DFT results

HLE16 predicts that orthorhombic CuMoO4 (Cmcm, No. 63) (+2.4% uniaxial strain along [100], other dimensions held) has a net magnetization of 0.17 μ_B/atom. r²SCAN gives tetragonal NpRh2Ge2 (I4/mmm, No. 139) a net magnetization of 0.88 μ_B/atom. HSE gives cubic ScFe4Ga (F-43m, No. 216) (spins parallel) a net magnetization of 1.70 μ_B/atom. HLE17 gives CuCrO4 (Cmcm) a net magnetization of 0.17 μ_B/atom. rVV10 predicts that monoclinic FeV2TeS5 (Cm, No. 8) (on the lattice of FeNb2TeS5) has a net magnetization of 0.20 μ_B/atom. PBEsol+SOC gives NaPuCO5 (P63/mmc) (+3.6% biaxial strain in the (11-20) plane) a net magnetization of 0.35 μ_B/atom. vdW-DF-cx gives orthorhombic Mn4Fe2AlGa (Pmmm, No. 47) a net magnetization of 1.36 μ_B/atom. BEEF-vdW predicts that orthorhombic V4Nb2MoWSe16 (Amm2, No. 38) has a net magnetization of 0.17 μ_B/atom. PBEsol+SOC gives tetragonal GdPd2Si2 (I4/mmm, No. 139) (-4.5% uniaxial strain along [001]) a net magnetization of 1.40 μ_B/atom. LDA+U gives monoclinic NiWO4 (+2% biaxial strain in the (010) plane) a net magnetization of 0.33 μ_B/atom. GGA-PBEsol predicts that PdNi2CoIn2 (Cmmm) (on the lattice of PdNi2AgIn2) has a net magnetization of 0.46 μ_B/atom. GGA-PBEsol predicts that tetragonal Fe3GeO4 (I-42m, No. 121) (remark: not the ground state) has a net magnetization of 1.50 μ_B/atom. r²SCAN+D3(BJ)-ATM gives SnVS4 (P-3m1) a net magnetization of 0.17 μ_B/atom. BEEF-vdW gives MgLa2FeO6 (R-3) a net magnetization of 0.20 μ_B/atom. r²SCAN+rVV10 gives PtCo5 (P-62m) a net magnetization of 1.58 μ_B/atom. r²SCAN gives rhombohedral Sc3VO6 (R3, No. 146) a net magnetization of 0.20 μ_B/atom. r²SCAN gives cubic LiMgCoPb (F-43m, No. 216) (remark: doubtful) a net magnetization of 0.42 μ_B/atom. LDA gives orthorhombic WMn2InB4 (Pmmm, No. 47) a net magnetization of 0.18 μ_B/atom. mTASK gives hexagonal UAs (P63/mmc, No. 194) (started as wurtzite) a net magnetization of 1.50 μ_B/atom. PBEsol+U gives KMnF3 (I4/mcm) (+3% uniaxial strain along [001], other dimensions held) (remark: not the ground state) a net magnetization of 1.00 μ_B/atom. N12 predicts that SrMnBi2 (I-4m2) (at 3 GPa) has a net magnetization of 0.00 μ_B/atom. GGA-PBEsol predicts that cubic FeIn4 (Im-3m, No. 229) (spins 120° spiral) (remark: doubtful) has a net magnetization of 0.00 μ_B/atom. HSE predicts that B2 CoFe (+4.5% biaxial strain in the (110) plane) has a net magnetization of 2.50 μ_B/atom. Experimentally, unstrained CoFe (Pm-3m) has a saturation moment per atom of 2.42 μB (ordered alloy). GGA-PBEsol gives Heusler ZrCo2Sn (Fm-3m, No. 225) a net magnetization of 0.50 μ_B/atom. In the lab, it shows a saturation moment per atom of 0.41 μB.